With r²SCAN, we obtain for Hg1 O5 Zn4 in #87 a DOS near EF (about ±0.2 eV) of 0.072 states/eV per atom.

With r²SCAN, we obtain for Cu1 Zr3 in #221 a DOS near EF (about ±0.2 eV) of 1.240 states/eV per atom and a Fermi velocity averaged over the Fermi surface of 2.770 10⁵ m/s.

Calculations on Pd4In3 in I4/mmm with LDA yield a DOS near EF (about ±0.2 eV) of 0.402 states/eV per atom.

Calculations on Nb1 O6 Ta1 V2 in #146 (spins alternating (0001) planes) with PBEsol yield a DOS near EF (about ±0.2 eV) of 0.509 states/eV per atom, a DOS spin polarization near EF of -8.70 %, a max. atomic spin moment ms of 1.654 μ_B and an energy relative to the solution obtained from ferromagnetic initial spins of 47.51 meV per V atom.

With r2SCAN-L, we obtain for Cu1 Nd2 O4 in #139 (at 4.5 GPa) a DOS near EF (about ±0.2 eV) of 0.777 states/eV per atom, a DOS spin polarization near EF of 89.33 % and a max. atomic spin moment ms of 2.685 μ_B. In the lab, Cu1 Nd2 O4 (I4/mmm) at ambient pressure shows an ordered moment of 1.3 μB (for Nd, 0.4 K, neutron diffraction).

Calculations on Cr3 Ta5 in #123 with PBEsol yield a DOS near EF (about ±0.2 eV) of 1.089 states/eV per atom.

With HSE12s+SOC, we obtain for Hf2Ru2SiGe3 in Amm2 a DOS near EF (about ±0.2 eV) of 0.274 states/eV per atom.

Calculations on zinc-blende CoN (-2% biaxial strain in the (110) plane) with r²SCAN yield a DOS near EF (about ±0.2 eV) of 0.698 states/eV per atom, a Fermi velocity averaged over the Fermi surface of 5.023 10⁵ m/s, a total energy per atom referenced to zero strain of 5.996 meV/atom and a ⟨σ∥⟩ (tension positive) of -5.092 GPa.

Calculations on Ru4 Sc3 Zn1 in #166 with PBEsol yield a DOS near EF (about ±0.2 eV) of 0.847 states/eV per atom.

Calculations on Mo1 N4 Zr4 in #87 (+1.5% biaxial strain in the (001) plane, other dimensions held) with r²SCAN yield a DOS near EF (about ±0.2 eV) of 0.245 states/eV per atom, a total energy per atom referenced to zero strain of 10.31 meV/atom and a ⟨σ∥⟩ (tension positive) of 8.495 GPa.

With LDA, we obtain for Ni5 S2 Sn1 in #139 (on the lattice of Ni5GeS2) a DOS near EF (about ±0.2 eV) of 0.569 states/eV per atom.

With HSE06, we obtain for Fe1 S5 Ta2 Te1 in #8 a DOS near EF (about ±0.2 eV) of 0.074 states/eV per atom, a DOS spin polarization near EF of 30.06 % and a max. atomic spin moment ms of 2.642 μ_B.

With r2SCAN+rVV10, we obtain for Mo2 S6 Ti1 in #162 (on the lattice of TiSn2S6) a DOS near EF (about ±0.2 eV) of 0.482 states/eV per atom, a DOS spin polarization near EF of 99.92 % and a max. atomic spin moment ms of 1.719 μ_B.

With r²SCAN, we obtain for Cu1 Ga1 Ni2 in #123 a DOS near EF (about ±0.2 eV) of 0.297 states/eV per atom.

With M06-SX, we obtain for Al1 Ca5 In4 in #123 (on the lattice of Ca5Mg4Al) a DOS near EF (about ±0.2 eV) of 0.337 states/eV per atom.

Calculations on Bi3 Ga3 In1 P1 in #25 with r²SCAN yield a DOS near EF (about ±0.2 eV) of 0.096 states/eV per atom.

Calculations on Ni4 U1 Zn1 in #216 with r2SCAN-L yield a DOS near EF (about ±0.2 eV) of 1.098 states/eV per atom.

With vdW-DF-cx, we obtain for Ru2CuAl6 in C2/m (+2.4% uniaxial strain along [100]) a DOS near EF (about ±0.2 eV) of 0.218 states/eV per atom, a total energy per atom referenced to zero strain of 4.625 meV/atom and an applied uniaxial stress (σ > 0 for tension) of 4.268 GPa.

With r²SCAN, we obtain for Cu1 Pt3 Rh1 in #107 a DOS near EF (about ±0.2 eV) of 0.679 states/eV per atom.

Calculations on Al2 Co2 Cu3 Nb1 in #156 (on the lattice of NbIr2Cu3Al2) with LDA yield a DOS near EF (about ±0.2 eV) of 0.787 states/eV per atom.

Calculations on La3CP in Cmcm with PBEsol yield a DOS near EF (about ±0.2 eV) of 0.885 states/eV per atom, an isotropic shear modulus μ (Hill approximation) of 34.94 GPa, a Young's modulus (Voigt–Reuss–Hill average) of 89.17 GPa, a Poisson's ratio (Hill) of 0.276, a polycrystalline longitudinal elastic wave velocity vl of 4.165 km s⁻¹ and a transverse elastic wave velocity in the polycrystal of 2.316 km s⁻¹.

With vdW-DF2, we obtain for Ge1 Ir2 Zn1 in #225 a DOS near EF (about ±0.2 eV) of 0.337 states/eV per atom, a Fermi velocity averaged over the Fermi surface of 3.547 10⁵ m/s, an isotropic shear modulus μ (Hill approximation) of 26.96 GPa, a Young's modulus (Voigt–Reuss–Hill average) of 76.33 GPa, an elastic constant C11 of 182.9 GPa and an elastic constant C12 of 134.4 GPa.

With r²SCAN, we obtain for Ga1 Pt2 Sc1 in #63 a DOS near EF (about ±0.2 eV) of 0.421 states/eV per atom.

Calculations on Pd1 Si2 in #139 with r²SCAN yield a DOS near EF (about ±0.2 eV) of 0.409 states/eV per atom, a Fermi velocity averaged over the Fermi surface of 7.618 10⁵ m/s and a relative energy E_rel (reference: C2/m structure) of 250.6 meV/atom.

With LAK, we obtain for In3 Rh4 Ti1 in #139 a DOS near EF (about ±0.2 eV) of 0.414 states/eV per atom.

Calculations on Ta3Ru3Pd2 in Pmmm (-0.75% biaxial strain in the (100) plane) with TPSS yield a DOS near EF (about ±0.2 eV) of 0.737 states/eV per atom.

Calculations on Al5 Co1 Mn4 in #123 with SOGGA11 yield a DOS near EF (about ±0.2 eV) of 0.508 states/eV per atom, a DOS spin polarization near EF of -26.50 % and a max. atomic spin moment ms of 2.274 μ_B.

Calculations on Mg1 Pt6 Ti1 in #123 with HSE06 yield a DOS near EF (about ±0.2 eV) of 0.473 states/eV per atom.

Calculations on As1 Pd1 Pt2 Te1 in #11 (on the lattice of PdNi2AsTe) with r²SCAN yield a DOS near EF (about ±0.2 eV) of 0.534 states/eV per atom.

With MVS, we obtain for Ge1 Ir1 in #62 a DOS near EF (about ±0.2 eV) of 0.494 states/eV per atom.

With LDA, we obtain for Ge1 In3 N1 in #221 (at 12 GPa) a DOS near EF (about ±0.2 eV) of 0.192 states/eV per atom.

With LDA, we obtain for fluorite-type PbO2 a DOS near EF (about ±0.2 eV) of 0.283 states/eV per atom and a Fermi velocity averaged over the Fermi surface of 2.162 10⁵ m/s.